Computed values

tetragonal Ba$_{2}$AuIn$_{4}$Ga$_{3}$ (P$\bar{4}$m2, #115) was studied in r²SCAN, where its field gradient Vzz (Ba) equals -3.32 ×10²¹ V/m², its field gradient's asymmetry (Ba) equals 0.53, its quadrupole coupling size (Ba) equals 18.9 MHz and its highest NQR line (Ba) equals 9.90 MHz.
Within r²SCAN, Sr2Sc2Si2O (I4/mmm) is found to have a field gradient Vzz (Sr) of 1.75 ×10²¹ V/m², a field gradient's asymmetry (Sr) of 0.00, a quadrupole coupling size (Sr) of 12.9 MHz, a highest NQR line (Sr) of 2.15 MHz, a field gradient Vzz (Sc) of -1.64 ×10²¹ V/m² and a field gradient's asymmetry (Sc) of 0.77.
Within r²SCAN, tetragonal ZrCrPt$_{6}$ (P4/mmm, #123) is found to have a field gradient Vzz (Zr) of -0.96 ×10²¹ V/m², a field gradient's asymmetry (Zr) of 0.00, a quadrupole coupling size (Zr) of 4.07 MHz, a highest NQR line (Zr) of 1.22 MHz, a field gradient Vzz (Cr) of -2.04 ×10²¹ V/m² and a field gradient's asymmetry (Cr) of 0.00.
Within r²SCAN, CaTiO3 (R-3) is found to have a field gradient Vzz (Ca) of 0.38 ×10²¹ V/m², a field gradient's asymmetry (Ca) of 0.00, a quadrupole coupling size (Ca) of 0.372 MHz, a highest NQR line (Ca) of 0.080 MHz, a field gradient Vzz (Ti) of 1.60 ×10²¹ V/m² and a field gradient's asymmetry (Ti) of 0.00. Experiment gives CaTiO3 (Pnma) a field gradient asymmetry of 0.75 (for Ca, by solid-state nuclear magnetic resonance, on a powder) and a quadrupole coupling of 2.09 MHz (for Ca, for ⁴³Ca, by solid-state nuclear magnetic resonance, on a powder).
Within r²SCAN, MgInSi (P21/m) is found to have a field gradient Vzz (Mg) of 0.66 ×10²¹ V/m², a field gradient's asymmetry (Mg) of 0.90, a quadrupole coupling size (Mg) of 3.15 MHz, a highest NQR line (Mg) of 0.848 MHz, a field gradient Vzz (In) of -15.0 ×10²¹ V/m² and a field gradient's asymmetry (In) of 0.34.
Within r²SCAN+U, trigonal TlCr(SO$_{4}$)$_{2}$ (P$\bar{3}$, #147) is found to have a field gradient Vzz (S) of -2.97 ×10²¹ V/m², a field gradient's asymmetry (S) of 0.00, a quadrupole coupling size (S) of 4.98 MHz and a highest NQR line (S) of 2.49 MHz.
Within r²SCAN, Ti2Rh3In2 (R-3m) is found to have a field gradient Vzz (Ti) of 5.01 ×10²¹ V/m², a field gradient's asymmetry (Ti) of 0.00, a quadrupole coupling size (Ti) of 29.9 MHz, a highest NQR line (Ti) of 6.42 MHz, a field gradient Vzz (In) of -7.01 ×10²¹ V/m² and a field gradient's asymmetry (In) of 0.00.
Within r²SCAN+U, hexagonal Ba$_{3}$Fe$_{2}$TiO$_{9}$ (P6$_{3}$mc, #186) is found to have a field gradient Vzz (Ti) of 0.30 ×10²¹ V/m², a field gradient's asymmetry (Ti) of 0.00, a quadrupole coupling size (Ti) of 1.78 MHz and a highest NQR line (Ti) of 0.382 MHz.
Within r²SCAN+rVV10, Sr5Bi3 (P63/mcm) is found to have a field gradient Vzz (Bi) of 13.1 ×10²¹ V/m², a field gradient's asymmetry (Bi) of 0.66, a quadrupole coupling size (Bi) of 134 MHz and a highest NQR line (Bi) of 21.5 MHz.
Within r²SCAN, NaTcF5 (C2/c) is found to have a field gradient Vzz (Na) of -0.97 ×10²¹ V/m², a field gradient's asymmetry (Na) of 0.58, a quadrupole coupling size (Na) of 2.45 MHz, a highest NQR line (Na) of 1.29 MHz, a field gradient Vzz (Tc) of 17.7 ×10²¹ V/m² and a field gradient's asymmetry (Tc) of 0.25.
Within r²SCAN, monoclinic Y$_{3}$Zn$_{4}$Al$_{2}$ (C2/m, #12) is found to have a field gradient Vzz (Al) of 2.38 ×10²¹ V/m², a field gradient's asymmetry (Al) of 0.14, a quadrupole coupling size (Al) of 8.43 MHz and a highest NQR line (Al) of 2.52 MHz.
Within r²SCAN, ErNi4P2 (P4_2/mnm) is found to have a field gradient Vzz (Ni) of -1.54 ×10²¹ V/m², a field gradient's asymmetry (Ni) of 0.26, a quadrupole coupling size (Ni) of 6.05 MHz, a highest NQR line (Ni) of 3.06 MHz, a field gradient Vzz (P) of 2.21 ×10²¹ V/m² and a field gradient's asymmetry (P) of 0.66.